## Pd<sub>5</sub>Ni<sub>2</sub> (I4/mmm), nickel-site lithium, substituted fraction x = 1/10
DFT (PBEsol) results
a-axis length: 2.699 Å
unit-cell edge length c: 25.82 Å
doped-site bond distance d<sub>avg</sub>, averaged over the 12 nearest neighbours: 2.569 Å
lattice volume change on a per-atom basis: 0.044 %

## Ta<sub>2</sub>Co (I4/mcm)
DFT (r2SCAN) results
a-axis length: 6.080 Å
unit-cell edge length c: 4.966 Å
measured: a = 6.116, c = 4.969 Å (diffraction)

## Ta<sub>3</sub>WCu<sub>4</sub>Al<sub>4</sub> (Cm), tantalum-site hafnium (next to 7 Al, 5 Cu, 1 Ta and 3 W), substituted fraction x = 1/9
DFT (r2SCAN) results
a-axis length: 8.491 Å
lattice parameter b: 5.015 Å
unit-cell edge length c: 8.002 Å
doped-site bond distance d<sub>avg</sub>, averaged over the 16 nearest neighbours: 2.947 Å
lattice volume change on a per-atom basis: 0.804 %

## Hf2Ta3Nb2C7 (I4mm), N substituting for C (site 6 of 7), 7.14% N
DFT (r2SCAN) results
a-axis length: 3.187 Å
unit-cell edge length c: 31.62 Å
doped-site bond distance d<sub>avg</sub>, averaged over the 6 nearest neighbours: 2.288 Å
lattice volume change on a per-atom basis: -0.296 %

## AgZnGa (P3m1), Al substituting for Ga, 1 in 9
DFT (r2SCAN) results
a-axis length: 2.931 Å
unit-cell edge length c: 6.534 Å
doped-site bond distance d<sub>avg</sub>, averaged over the 12 nearest neighbours: 2.835 Å
lattice volume change on a per-atom basis: -0.432 %

## VPtSe4 (C2/m, monoclinic)
r²SCAN+D3(BJ) results
a-axis length: 24.19 Å
lattice parameter b: 3.609 Å
unit-cell edge length c: 5.916 Å
crystal density: 7.406 g/cm³
⟨d<sub>NN</sub>⟩: 2.451 Å
lattice parameter β (conventional cell): 102.6 °

## Hf4Se7Te (P3m1), Cl substituting for Se (site 2 of 7), 14.3% Cl
r²SCAN+D3(BJ) results
a-axis length: 3.735 Å
unit-cell edge length c: 25.01 Å
doped-site bond distance d<sub>avg</sub>, averaged over the 3 nearest neighbours: 2.646 Å
lattice volume change on a per-atom basis: -2.215 %

## ordered Mg<sub>0.25</sub>Hg<sub>0.75</sub>Se (I-42m)
DFT (r2SCAN) results
a-axis length: 6.131 Å
unit-cell edge length c: 12.23 Å

## AcBr2I (Cmcm)
r²SCAN+D3(BJ) results
a-axis length: 4.769 Å
lattice parameter b: 12.13 Å
unit-cell edge length c: 9.425 Å

## Cu<sub>7</sub>Sn (Fm-3m)
DFT (r2SCAN) results
a-axis length: 7.420 Å

## ordered In<sub>0.25</sub>Ga<sub>0.75</sub>As<sub>0.125</sub>Sb<sub>0.875</sub> (Cm)
DFT (r2SCAN) results
a-axis length: 7.573 Å
lattice parameter b: 4.372 Å
unit-cell edge length c: 28.76 Å

## Ga6Te2Se3S (Cm)
r²SCAN+D3(BJ) results
a-axis length: 16.72 Å
lattice parameter b: 3.855 Å
unit-cell edge length c: 10.08 Å
crystal density: 5.022 g/cm³
⟨d<sub>NN</sub>⟩: 2.449 Å
lattice parameter β (conventional cell): 106.4 °

## Gd<sub>2</sub>ZnO<sub>4</sub> (C2/m)
DFT (PBEsol) results
a-axis length: 13.41 Å
lattice parameter b: 3.584 Å
unit-cell edge length c: 9.763 Å

## GaSeTe (P1)
hybrid DFT (HSE06) results
a-axis length: 4.011 Å
lattice parameter b: 6.090 Å
unit-cell edge length c: 7.296 Å
crystal density: 5.374 g/cm³
⟨d<sub>NN</sub>⟩: 2.478 Å
average distance between Ga and its 4 nearest neighbours: 2.579 Å

## Mg<sub>2</sub>La<sub>3</sub>Pt<sub>2</sub>AuIn (Amm2)
DFT (r2SCAN) results
a-axis length: 4.228 Å
lattice parameter b: 13.33 Å
unit-cell edge length c: 7.708 Å

## TaRu<sub>2</sub>In (P4/mmm), indium-site germanium, substituted fraction x = 1/8
DFT (r2SCAN) results
a-axis length: 3.186 Å
unit-cell edge length c: 6.270 Å
doped-site bond distance d<sub>avg</sub>, averaged over the 14 nearest neighbours: 2.915 Å
lattice volume change on a per-atom basis: -1.070 %

## rock-salt ScN (Fm-3m), Na substituting for Sc, 1 in 16
DFT (r2SCAN) results
a-axis length: 4.509 Å
doped-site bond distance d<sub>avg</sub>, averaged over the 6 nearest neighbours: 2.365 Å
lattice volume change on a per-atom basis: 0.701 %

## YScPt<sub>2</sub> (P2<sub>1</sub>/m)
DFT (r2SCAN) results
a-axis length: 5.736 Å
lattice parameter b: 4.524 Å
unit-cell edge length c: 6.572 Å

## Ta<sub>2</sub>W<sub>3</sub>S<sub>10</sub> (P1), sulfur-site oxygen (site 10 of 10), substituted fraction x = 1/20
r²SCAN+D3(BJ) results
a-axis length: 3.218 Å
lattice parameter b: 6.363 Å
unit-cell edge length c: 14.04 Å
doped-site bond distance d<sub>avg</sub>, averaged over the 3 nearest neighbours: 2.058 Å
lattice volume change on a per-atom basis: -0.975 %

## triclinic La<sub>2</sub>W<sub>2</sub>O<sub>9</sub>, lanthanum-site praseodymium (site 1 of 2), substituted fraction x = 1/4
DFT (PBEsol) results
a-axis length: 6.957 Å
lattice parameter b: 7.214 Å
unit-cell edge length c: 7.342 Å
doped-site bond distance d<sub>avg</sub>, averaged over the 9 nearest neighbours: 2.548 Å
lattice volume change on a per-atom basis: -0.493 %

## ordered Hg<sub>0.25</sub>Zn<sub>0.75</sub>S (Pm), sulfur-site selenium (site 3 of 4), substituted fraction x = 1/16
DFT (r2SCAN) results
a-axis length: 6.431 Å
lattice parameter b: 3.888 Å
unit-cell edge length c: 6.793 Å
doped-site bond distance d<sub>avg</sub>, averaged over the 4 nearest neighbours: 2.462 Å
lattice volume change on a per-atom basis: 0.921 %

## ZrRhAl<sub>5</sub> (P4/mmm), aluminum-site zinc (12-fold site), 5% Zn-doped
DFT (r2SCAN) results
a-axis length: 4.173 Å
unit-cell edge length c: 6.744 Å
doped-site bond distance d<sub>avg</sub>, averaged over the 12 nearest neighbours: 2.905 Å
lattice volume change on a per-atom basis: -0.360 %

## V2NAs (P63/mmc)
DFT (r2SCAN) results
a-axis length: 3.079 Å
unit-cell edge length c: 11.32 Å
crystal density: 6.815 g/cm³
⟨d<sub>NN</sub>⟩: 2.167 Å
minimum atomic pair distance r<sub>min</sub>: 2.037 Å

## Ag<sub>8</sub>Cu (C2/m)
DFT (r2SCAN) results
a-axis length: 9.553 Å
lattice parameter b: 2.905 Å
unit-cell edge length c: 11.79 Å
crystal density: 10.24 g/cm³
⟨d<sub>NN</sub>⟩: 2.784 Å
lattice parameter β (conventional cell): 113.3 °

## Sb<sub>4</sub>Te<sub>3</sub> (R-3m), antimony-site tantalum (6-fold site), substituted fraction x = 1/16
DFT (r2SCAN) results
a-axis length: 4.302 Å
doped-site bond distance d<sub>avg</sub>, averaged over the 6 nearest neighbours: 2.850 Å
lattice volume change on a per-atom basis: -0.830 %

## ordered In<sub>0.5</sub>Al<sub>0.5</sub>N (P3m1)
DFT (PBEsol) results
a-axis length: 3.307 Å
unit-cell edge length c: 5.449 Å
crystal density: 5.464 g/cm³
⟨d<sub>NN</sub>⟩: 1.953 Å
average distance between In and its 4 nearest neighbours: 2.115 Å

## ZnSnO3 (Pnc2)
hybrid DFT (HSE06) results
a-axis length: 5.400 Å
lattice parameter b: 7.787 Å
unit-cell edge length c: 5.244 Å
crystal density: 6.992 g/cm³
⟨d<sub>NN</sub>⟩: 2.045 Å
minimum atomic pair distance r<sub>min</sub>: 2.023 Å

## SrLa<sub>5</sub>In<sub>6</sub> (Immm)
DFT (r2SCAN) results
a-axis length: 5.602 Å
lattice parameter b: 7.946 Å
unit-cell edge length c: 16.89 Å

## cubic Mg<sub>2</sub>Ge, germanium-site chlorine, substituted fraction x = 1/16
DFT (r2SCAN) results
a-axis length: 6.396 Å
doped-site bond distance d<sub>avg</sub>, averaged over the 8 nearest neighbours: 3.090 Å
lattice volume change on a per-atom basis: 1.361 %

## ordered ZnS<sub>0.2</sub>Se<sub>0.6</sub>Te<sub>0.2</sub> (R3m), sulfur-site arsenic, substituted fraction x = 1/4
DFT (r2SCAN) results
a-axis length: 4.023 Å
unit-cell edge length c: 49.85 Å
doped-site bond distance d<sub>avg</sub>, averaged over the 4 nearest neighbours: 2.386 Å
lattice volume change on a per-atom basis: 0.381 %

## Rb<sub>4</sub>AuI<sub>2</sub>Cl (P2/m)
hybrid DFT (HSE06) results
a-axis length: 8.786 Å
lattice parameter b: 5.063 Å
unit-cell edge length c: 8.801 Å

## HfZr<sub>2</sub>PtTe<sub>8</sub> (P3m1), tellurium-site selenium (site 3 of 8), substituted fraction x = 1/32
r²SCAN+D3(BJ) results
a-axis length: 3.983 Å
unit-cell edge length c: 25.54 Å
doped-site bond distance d<sub>avg</sub>, averaged over the 3 nearest neighbours: 2.693 Å
lattice volume change on a per-atom basis: -0.345 %